DFT results

LDA predicts that L12 Pt3Sc (space group Pm-3m, No. 221) has an average volume per atom of 15.1 Å³/atom. In experiments on it, the volume is 15.45 Å³/atom (diffraction). LDA gives Si3C2Ge (space group P3m1, No. 156) (external pressure of 1.5 GPa) an average volume per atom of 13.0 Å³/atom. PET-OMat-S (machine-learned potential) gives TaGeSi (space group I4mm, No. 107) an average volume per atom of 15.6 Å³/atom. LDA predicts that yttrium chromite (YCrO3) (space group R-3c, No. 167) (remark: not the ground state) has an average volume per atom of 10.4 Å³/atom.